DFT results

Within SevenNet-0 (machine-learned potential), Cr2 Tl1 in I4/mmm is found to have a mean atomic volume of 16 Å^3/atom.
perovskite KMgF$_{3}$ in Pm-3m (+3% (001) biaxial strain, out-of-plane dimension fixed) was studied in PBEsol, where its frequency of the lowest Γ-point optical mode (negative values denote imaginary frequencies) equals 118.5 cm-1, its direction-averaged optical dielectric constant equals 2.088, its mean long-wavelength refractive index equals 1.445 and its optical anisotropy Δn (n$_{e}$ − n$_{o}$) equals -0.003. As measured, unstrained KMgF3 (Pm-3m) has an electronic permittivity of 1.85 (single crystal, infrared reflectivity at room temperature) and a refractive index of 1.404 (powder, at 589 nm, grain immersion).
Within LDA, orthorhombic BaI$_{2}$ in Pnma is found to have a calculated electronic band gap of 2.9 eV.
Hf1 O6 Sr2 Zr1 in Amm2 (under an applied pressure of 6 GPa) was studied in GW (G₀W₀@PBE), where its calculated electronic band gap equals 5.2 eV.
Within HSE06@PBE, Cd1 S1 Se1 Zn1 in Pmm2 (-1.6% isotropic strain within the (001) plane) is found to have a calculated smallest valence-to-conduction band gap at the same k-point of 1.742 eV. In experiments on Cd0.5Zn0.5S0.5Se0.5 (wurtzite, P63mc), the band gap is 2.43 eV (film, 300 K, optical transmission).
stannite Cu$_{2}$FeSnS$_{4}$ (+4.5% uniaxial deformation along [110]) was studied in r2SCAN, where its net magnetic moment μ equals 0.5 Bohr magnetons per atom.
Fe6PtNi5 in P4/mmm (+0.8% uniaxial strain along [110]) was studied in PBE, where its mean ε$_{trans}$ equals -0.299 %.
Within PW91, ordered Cd$_{0.5}$Zn$_{0.5}$Se in P3m1 (under an applied pressure of 2 GPa) (remark: without LO-TO splitting) is found to have a highest Γ-point phonon frequency of 216 cm-1.